Simulation summary

pyrite-type GeN$_2$, biaxially strained by +1% in the (001) plane
functional: HSE06
theoretical direct band gap: 4.155 eV

TiSSe (Pmn2$_1$), using the SnSSe cell parameters
functional: rev-vdW-DF2
theoretical direct band gap: 0.412 eV

Al3GaC2O2 (Fmm2), +0.8% uniaxial strain along [010]
functional: r2SCAN+SOC
theoretical direct band gap: 1.737 eV

Ba$_2$LaTaO$_6$ (R-3)
functional: HSE06
theoretical direct band gap: 5.277 eV

2H-WSe$_2$ (P6$_3$/mmc)
functional: GFN1-xTB (tight binding)
theoretical direct band gap: 1.970 eV
lab value: smallest direct gap 1.62 eV (spectroscopic ellipsometry)

Cd$_3$Zn$_2$Te$_5$ (R3m), uniaxial strain ∥ [11-20]: +1.5%
functional: HSEsol
theoretical direct band gap: 1.557 eV
total energy per atom referenced to zero strain: 1.075 meV/atom
stress along the uniaxial loading direction (positive for tension): 0.731 GPa
lab value: Zn0.40Cd0.60Te (alloy, F-43m): band gap 1.84 eV (film, 4.5 K, exciton photoluminescence plus binding energy)

In$_3$Al$_2$P$_2$As$_3$ (Imm2), shear strain of +3% between the [100] and [001] directions
functional: PBEsol
theoretical direct band gap: 0.625 eV

Mg$_2$CdZn$_2$Se$_5$ (Imm2)
functional: HSE06
theoretical direct band gap: 2.514 eV

LuScNb$_2$O$_8$ (Cm), using the LuAlNb$_2$O$_8$ cell parameters
functional: AM05
theoretical direct band gap: 3.564 eV

Na$_2$PbGeSe$_4$ (Cm), (010) plane strained biaxially by +2.25%, remaining dimensions unchanged
functional: LC-ωPBE
theoretical direct band gap: 6.904 eV

AuAlS2 (P42/m)
functional: HSE06+D3(BJ)
theoretical direct band gap: 4.545 eV

SnGeSiO6 (P312), -1.5% biaxial strain in the (0001) plane
functional: PBEsol
theoretical direct band gap: 2.599 eV

CdZn$_3$O$_4$ (P-4m2), uniaxial strain ∥ [001]: +1%
functional: HSE06
theoretical direct band gap: 1.808 eV
total energy per atom referenced to zero strain: 0.224 meV/atom
stress along the uniaxial loading direction (positive for tension): 0.571 GPa
lab value: CdZn3O4 (alloy, P63mc): band gap 2.46 eV (film, near-band-edge luminescence)

Ag$_2$CdSnSTe$_3$ (Cm), -3% strain along [010], no Poisson relaxation
functional: r2SCAN+rVV10
theoretical direct band gap: 0.400 eV

N (Immm)
functional: HSE06+D3
theoretical direct band gap: 9.717 eV
lab value: N2 (Pa-3): optical gap 8.5 eV (film, 6 K, VUV absorption)

SrCuTeF (P4/nmm), uniaxial strain ∥ [100]: -2.4%
functional: r2SCANh
theoretical direct band gap: 2.462 eV